Calculated properties

- calcium silver chloride CaAgCl₃ (space group P-31m): SevenNet-0 (machine-learned potential) (remark: doubtful: it relaxed to a cell whose proportions differ from the given one's by over 8%) volume per atom 29 Å³/atom
- Ge1 I1 K1 O6 (space group P312), -1.2% strain applied along the [1-100] axis: MACE-MPA-0 (machine-learned potential) volume per atom 16 Å³/atom
- Ba-Cd-Cu compound Ba₂CdCu (space group R3m): HSE06 hybrid DFT volume per atom 42 Å³/atom
- K2NiF4-type Sr₂VO₄, (100) in-plane biaxial strain of +2.4%: DFT (PBEsol) volume per atom 13 Å³/atom [experimental value: unstrained Sr2VO4 (I4/mmm): volume 13.22 Å³/atom (diffraction)]